Experimentally, AuSn (P63/mmc) has a volume of 22.35 Å³/atom (diffraction). δ-AuSn was studied in PBE+rVV10L, where its mean atomic volume equals 23.3 Å^3/atom.

Co2CS (Pmn21) was studied in r2SCAN, where its electronic density of states near the Fermi level (within about 0.2 eV) equals 0.724 states/eV per atom.

A two-dimensional crystal of CuF2 (-1.2% biaxial strain in its plane) was studied in r2SCAN, where its electron affinity χ equals 6.43 eV.

Experimentally, ZrO2 (P21/c) has a volume of 11.72 Å³/atom (diffraction). Within rigid-ion Morse (force field), ZrO2 (Pbcn) is found to have a mean atomic volume of 12.7 Å^3/atom.

As measured, unstrained InGaO3 (P63/mmc) has a = 3.31, c = 12.039 Å (database record of J. Inorg. Nucl. Chem. 30). Within PBE, InGaO3 (P63/mmc) (+0.8% biaxial strain in the (0001) plane) is found to have a lattice parameter along the a axis of 3.396 Å, a c-axis lattice parameter of 12.13 Å, a ρ of 6.376 g cm⁻³, an average nearest-neighbour interatomic distance of 2.022 Å, a shortest center-to-vertex distance in the O coordination polyhedron of 1.961 Å and a maximum distance from O to its first-shell neighbors of 2.224 Å.

When SnS (Fm-3m) is measured, the volume is 24.39 Å³/atom (diffraction). rock salt SnS was studied in PBEsol, where its mean atomic volume equals 23.6 Å^3/atom.

Within r2SCAN+rVV10, Co2Au3In3 (P3m1) (-3% uniaxial strain along [0001]) is found to have an electronic density of states near the Fermi level (within about 0.2 eV) of 0.509 states/eV per atom, a spin polarisation near the Fermi level of -27.38 % and a largest atomic spin magnetic moment of 2.057 Bohr magnetons.

Within PBE, AlNO4 (P3121) is found to have a me* of 0.58 m₀.